Computed values

With rVV10, we obtain for a 2D form of Hf3Ta2S2Se8 in Cm, #8 (1 layer) a work function φ of 5.33 eV.
Calculations on the (10-11) surface of BaCu4P2 in R-3m (3.4 Å film) with r2SCAN+SOC yield a work function φ of 3.14 eV.
With PBEsol, we obtain for the (100) face of Mg2ZrRh in I4/mmm, #139 (6.4 Å film) a work function φ of 3.73 eV.
Calculations on a 2D form of NbAsSe5 in P21/m, #11 (2 layers) with rVV10 yield a work function φ of 4.94 eV.
With r²SCAN, we obtain for the (101) face of Ta4MnSi in P4/mcc, #124 (7.8 Å film) a work function φ of 4.26 eV.
With HISS, we obtain for the (001) face of NbRh in Pmma, #51 (14.4 Å film) a work function φ of 4.43 eV.
With PBEsol, we obtain for a film, in (001) orientation, of Ag4Cu (about 9 Å thick ({111} on the underlying cubic axes), with Au for the outermost Ag) a work function φ of 5.10 eV.
With LDA, we obtain for the (001) surface of VCoAs in Pnma (13.7 Å film) (remark: doubtful) a work function φ of 4.54 eV.
Calculations on the (100) face of GaAlBAs3 in Imm2, #44 (9.4 Å film) with PBEsol (remark: doubtful) yield a work function φ of 4.75 eV.
Calculations on the (10-10) face of Au3Bi5Sb in P31m, #157 (11.7 Å film) with PBEsol yield a work function φ of 4.09 eV.
Calculations on the (10-10) face of Ti2Pt3Cu3 in R32, #155 (10.1 Å film) with PBEsol yield a work function φ of 4.51 eV.
Calculations on the (110) face of Cr8Ru in I4/mmm, #139 (18.1 Å film) with HSE12 yield a work function φ of 4.96 eV.
With AM05, we obtain for a film, in (100) orientation, of SrMg2PtGa (about 9 Å thick) a work function φ of 2.79 eV.
Calculations on a film, in (100) orientation, of Ag4Zn5 (about 8 Å thick ({110} on the underlying cubic axes), with Au for the outermost Ag) with PBEsol yield a work function φ of 4.38 eV.
With EV93, we obtain for the (110) surface of Rh4Co in I4/m (12.5 Å film) (remark: doubtful) a work function φ of 3.98 eV.
With mBEEF, we obtain for a film, in (110) orientation, of Y3Zn2Ga (about 8 Å thick, with In for the outermost Ga) a work function φ of 3.84 eV.
Calculations on the (001) face of BaPdIn in C2/m, #12 (22.8 Å film) with vdW-DF2 yield a work function φ of 2.83 eV.
With r2SCAN+D3(BJ), we obtain for the (10-10) face of MgSc3In2 in P-3m1, #164 (4.3 Å film) a work function φ of 3.66 eV.
With HSE06, we obtain for the (11-20) face of 1T-palladium diselenide (7.5 Å film) a work function φ of 4.86 eV. Experimentally, PdSe2 (puckered pentagonal layered, Pbca) has a work function of 4.88 eV (film, 20 layers, Kelvin probe force microscopy).
Calculations on the (110) surface of NbW2Mo4 in I4mm (11.1 Å film) with r2SCAN+SOC yield a work function φ of 4.55 eV.
Calculations on the (11-20) surface of HfNiGe in P63mc (8.1 Å film) with TM yield a work function φ of 4.34 eV.
With PBEsol, we obtain for the (110) surface of Ti2V2Ir in I4/mmm (8.6 Å film) a work function φ of 4.54 eV.
Calculations on the (10-10) face of Ti3Ir2Ge3 in P-62m, #189 (18.3 Å film) with PBEsol yield a work function φ of 4.64 eV.
Calculations on the (110) face of MgScIrNi in F-43m, #216 (4.4 Å film) with r2SCAN+rVV10 yield a work function φ of 3.65 eV.